Calculated properties

## Hf₂TiS₆ (space group P3̄m1, #164), +2% biaxial strain in the (0001) plane
MACE-MPA-0+D3(BJ) (machine-learned potential) results
remark: without LO-TO splitting
highest optical phonon frequency at Γ: 332 cm-1

## 1T-PtS₂ (space group P3̄m1, #164), +1.12% shear strain between [1-100] and [0001]
DFT-LDA results
remark: doubtful: it relaxed to a cell whose proportions differ from the given one's by over 8%; without LO-TO splitting
highest optical phonon frequency at Γ: 338 cm-1
measured: PtS2 (P-3m1): highest zone-centre phonon 343 cm⁻¹ (film, Raman)

## Sc₆AlN₇ (space group R3̄, #148)
r²SCAN results
remark: without LO-TO splitting
highest optical phonon frequency at Γ: 630 cm-1

## rocksaline MgMoN₂, +2.4% biaxial strain in the (11-20) plane, other dimensions held
GGA-PBEsol results
remark: without LO-TO splitting
highest optical phonon frequency at Γ: 737 cm-1